First-principles data

| Compound | Space group | System | Method | Result | measured |
|---|---|---|---|---|---|
| MnGeS2 | No. 12 | (001) plane strained biaxially by -1% | HSE06 hybrid DFT | calculated bandgap energy 1.14 eV | - |
| CuPt-type In0.5Al0.5P | - | - | WC | calculated smallest valence-to-conduction band gap at the same k-point 1.515 eV | In0.5Al0.5P (zincblende random alloy, F-43m): smallest direct gap = 2.6 eV (film, low-temperature optical absorption) |